Calculated properties

Q: What does r2SCAN meta-GGA give for monoclinic Ga$_{2}$In$_{3}$P$_{3}$Sb$_{2}$(010) (Cm, No. 8) (film 8.4 angstroms in thickness)?
A: The electron affinity χ is 3.87 eV.

Q: What does HSE06 hybrid DFT give for antimony substituting for phosphorus (Sb$_\text{P}$) in cubic Zn$_{4}$P$_{6}$N$_{12}$O (I-43m, No. 217) (1 out of 12)?
A: The computed largest energy gap near the Fermi level is 4.272 eV and the computed energy separation between the highest filled and lowest empty states is 4.272 eV.

Task: estimate the HISS result for tetragonal AlPd$_{2}$(100) (I4/mmm, No. 139) (film 13.2 angstroms in thickness).
Answer: vacuum work function 4.27 eV

Q: What does optB86b-vdW give for silver substituting for platinum (Ag$_\text{Pt}$) (site 3 of 4) in tetragonal Pt$_{9}$RuMg$_{2}$ (P4/mmm, No. 123) (1 out of 18)?
A: The density of states N(E) averaged over approximately E$_{F}$ ± 0.4 eV is 0.950 states/eV per atom.

Task: estimate the rVV10 result for a neutral tin vacancy defect (Vac$_\text{Sn}$) (site 2 of 2) in trigonal PtSn$_{2}$TiSe$_{8}$ (P3m1, No. 156) (supercell of 36 atoms) (remark: doubtful: the moment doesn't fit the electron count, so bands are partly filled on this k-mesh).
Answer: computed energy separation between the highest filled and lowest empty states 0.000 eV

Task: estimate the optB86b-vdW result for germanium substituting for aluminum (Ge$_\text{Al}$) (site 1 of 6) in monoclinic Al$_{12}$Nb$_{3}$Ta (P2/m, No. 10) (1 out of 24) (remark: doubtful: it includes the strain energy of another functional's geometry).
Answer: substitution energy 0.59 eV

Task: estimate the DFT (PBEsol) result for trigonal Al$_{2}$GdSi$_{2}$ (P-3m1, No. 164).
Answer: unit-cell parameter a 4.179 Å, lattice parameter c 6.550 Å, D$_{calc}$ 4.482 g/cm³, average nearest-neighbor distance 2.587 Å and shortest interatomic contact 2.497 Å
In the lab, it shows a = 4.194, c = 6.651 Å (diffraction).

Task: estimate the DFT (PBEsol) result for a 2D sheet of TiHf$_{2}$S$_{4}$Se$_{2}$.
Answer: electron affinity χ 5.50 eV

Q: What does revTPSS give for gold substituting for cobalt (Au$_\text{Co}$) (6-fold site) in cubic Co$_{7}$Hf$_{4}$Si$_{6}$ (Im-3m, No. 229) (1 out of 14) (remark: doubtful: it includes the strain energy of another functional's geometry)?
A: The substitution energy is 1.35 eV.

Q: What does r2SCAN meta-GGA give for orthorhombic YLi (Cmmm, No. 65)?
A: The computed band gap is 0.00 eV.

Q: What does r2SCAN meta-GGA give for zinc substituting for tin (Zn$_\text{Sn}$) in hexagonal SnAl$_{5}$CaBa$_{4}$ (P-6m2, No. 187) (1 out of 4)?
A: The unit-cell parameter a is 5.980 Å, the lattice parameter c is 10.92 Å, the ⟨d⟩ from the doped site to its 5 NNs is 3.463 Å and the volume change per atom is -0.079 %.

Task: estimate the r2SCAN meta-GGA result for orthorhombic LaAsS(010) (Pnma, No. 62) (film 9.8 angstroms in thickness) (remark: doubtful).
Answer: vacuum work function 4.16 eV